DFT results

trigonal ordered Mg0.25Cd0.25Zn0.5O (space group P3m1, no. 156)
functional: LDA
calculated E_gap: 0.5 eV

tetragonal ordered In0.5Ga0.5N (space group P-4m2, no. 115)
functional: LDA
calculated minimum direct band gap: 0.545 eV
experiment: In0.5Ga0.5N (alloy, wurtzite, P63mc): band gap 1.75 eV (film, 295 K, optical absorption)

trigonal GeSi5C6 (space group P3m1, no. 156), biaxial ε∥ = -4.5%, (0001) plane
functional: GFN1-xTB (tight binding)
cell volume per atom: 11 Å³ per atom

orthorhombic ordered Ta0.5Nb0.5P (space group Imm2, no. 44), biaxial ε∥ = +2%, (100) plane
functional: PBE
cell volume per atom: 16 Å³ per atom

tetragonal SnSi2 (space group I-4m2, no. 119)
functional: GFN1-xTB (tight binding)
cell volume per atom: 25 Å³ per atom

cubic ordered Ga0.25Al0.75N (space group P-43m, no. 215), biaxial ε∥ = +0.8%, (001) plane
functional: PBEsol
static relative permittivity: 9

SrPbTi2O6 (space group P4/mmm), -3% biaxial strain in the (001) plane
functional: r2SCAN
a: 3.808 Å
length of lattice vector c: 8.042 Å
ρ: 6.929 g/cc
⟨dNN⟩: 2.083 Å
shortest center-to-vertex distance in the Pb coordination polyhedron: 2.692 Å
longest Pb–neighbour distance in the first coordination sphere: 2.801 Å

orthorhombic Au4In7Bi (space group Amm2, no. 38), +2.4% (100) biaxial strain, out-of-plane dimension fixed
functional: RPBE
remark: doubtful
energy difference ΔE with respect to the unstrained lattice: 9.943 meV/atom

rhombohedral MnZnO3 (space group R32, no. 155), +3% (0001) biaxial strain, out-of-plane dimension fixed
functional: LDA
remark: doubtful
me*: 3.16 m_e

monoclinic Ni3In2Bi2 (space group C2/m, no. 12), biaxial ε∥ = -1.2%, (010) plane
functional: PBEsol
density of states N(E) averaged over approximately EF ± 0.2 eV: 0.501 states/eV per atom
energy difference ΔE with respect to the unstrained lattice: 1.805 meV/atom
average in-plane stress (σxx + σyy)/2 (tensile > 0): -1.204 GPa

NiO (space group F-43m)
functional: PET-OMat-S (machine-learned potential)
isotropic shear modulus μ (Hill approximation): 3.65 GPa
Hill Young's modulus EH: 10.86 GPa
elastic stiffness constant C11: 125.6 GPa
elastic stiffness constant C12: 123.4 GPa
elastic stiffness constant C44: 7.63 GPa
isotropic Poisson ratio (VRH): 0.485
experiment: NiO (Fm-3m): shear modulus 84 GPa (298 K, fully dense), Young's modulus 231.9 GPa (single crystal, 298 K); NiO (R-3m): Poisson's ratio 0.28 (single crystal, 298 K, Voigt-Reuss-Hill average of measured pseudocubic elastic constants)

trigonal ordered Si0.5Ge0.5 (space group P3m1, no. 156), biaxial ε∥ = +1%, (0001) plane
functional: Tersoff (force field)
energy difference ΔE with respect to the unstrained lattice: 2.619 meV/atom
average in-plane stress (σxx + σyy)/2 (tensile > 0): 1.943 GPa

rock-salt germanium selenide (space group Fm-3m, no. 225)
functional: vdW-DF2
cell volume per atom: 27 Å³ per atom
experiment: GeSe (Pnma): volume 22.57 Å³/atom (diffraction)

ordered W0.5Mo0.5Te2, 2D sheet, ε_biax = +0.8% in plane
functional: PBEsol
calculated E_gap: 1.1 eV

tetragonal ordered SrHf0.5Zr0.5O3 (space group I4/m, no. 87)
functional: PBE
formation energy: -3.3 eV/atom

SnSi3CGe3 (space group Cm), +2.4% uniaxial strain along [001], other dimensions held
functional: PBE
⟨dNN⟩: 2.221 Å
shortest center-to-vertex distance in the C coordination polyhedron: 1.918 Å
longest C–neighbour distance in the first coordination sphere: 1.936 Å

tetragonal HfGeSi2O8 (space group I-4m2, no. 119), biaxial ε∥ = +2%, (110) plane
functional: PBEsol
strain component in the direction normal to (110): -2.251 %

In2Ga2SSe3 (space group P3m1), -1% uniaxial strain along [11-20]
functional: r2SCAN+D4
remark: doubtful: it includes the strain energy of another functional's geometry
energy difference ΔE with respect to the unstrained lattice: 0.482 meV/atom

monoclinic Mn9Co2ZnO16 (space group C2, no. 5)
functional: PBE+U
total magnetic moment per atom: 0.0 μB/atom

P (space group Cmce), at 2 GPa
functional: optB86b-vdW
density of states N(E) averaged over approximately EF ± 0.2 eV: 0.041 states/eV per atom

trigonal ordered Sn0.125Si0.875C (space group P3m1, no. 156), +3% shear deformation between [0001] and [1-100]
functional: PET-OMat-S+D3(BJ) (machine-learned potential)
energy difference ΔE with respect to the unstrained lattice: 4.107 meV/atom
tangential stress: 4.033 GPa

orthorhombic Ga3PAs2 (space group Pmm2, no. 25), biaxial ε∥ = +1%, (100) plane
functional: HSE06@PBE
calculated minimum direct band gap: 1.539 eV

Bi2RuFeO6 (space group R3), -1% biaxial strain in the (0001) plane
functional: PBEsol
strain component in the direction normal to (0001): 1.905 %

famatinite-type Ga0.75Al0.25As, uniaxially strained by +1% along [100]
functional: PBEsol
cell volume per atom: 23 Å³ per atom

monoclinic ordered Cd0.6Hg0.2Mg0.1Zn0.1Te (space group Pm, no. 6), biaxial ε∥ = -1%, (001) plane
functional: PBE
remark: doubtful: the gap is so narrow that the bands may be inverted
me*: 0.04 m_e

monoclinic Pb7Bi4Se13 (space group C2/m, no. 12), uniaxially strained by +1% along [100]
functional: r2SCAN+rVV10
me*: 0.16 m_e

rhombohedral Li2NbBiO6 (space group R3, no. 146), -1.5% (0001) biaxial strain, out-of-plane dimension fixed
functional: PBEsol
calculated E_gap: 1.6 eV

hexagonal InB2N3 (space group P6_3/mcm, no. 193)
functional: rev-vdW-DF2
softest optical mode frequency at q = 0 (negative if unstable): -28.30 cm⁻¹

ScHfCu2 (space group Pm)
functional: PBEsol
remark: doubtful
density of states N(E) averaged over approximately EF ± 0.2 eV: 0.679 states/eV per atom

tetragonal ZrAgZnC2 (space group I-4m2, no. 119)
functional: PET-OMAD-S (machine-learned potential)
cell volume per atom: 18 Å³ per atom

monoclinic KFeCl4 (potassium tetrachloroferrate(III)) (space group P2_1/c, no. 14), ferromagnetic (010) sheets with alternating magnetization
functional: r2SCAN
largest single-site spin moment (m_max): 3.903 μ_B
ΔE relative to the FM-initialized calculation: -2.58 meV per Fe atom

Ga4PAsSb2 (space group Cm), -1.6% biaxial strain in the (001) plane
functional: PBEsol
energy difference ΔE with respect to the unstrained lattice: 4.798 meV/atom
average in-plane stress (σxx + σyy)/2 (tensile > 0): -1.977 GPa